Calculated properties

compound; space group; case; experiment; method; ΔH_f [eV/atom]
BaO3Zr; R-3; NSP calculation; BaO3Zr (Pm-3m): formation enthalpy = -1780 kJ/mol (298 K, Barin's thermochemical tables); r2SCAN+rVV10; -3.52
As2CsInSb2; C2; -; -; r2SCAN; -0.37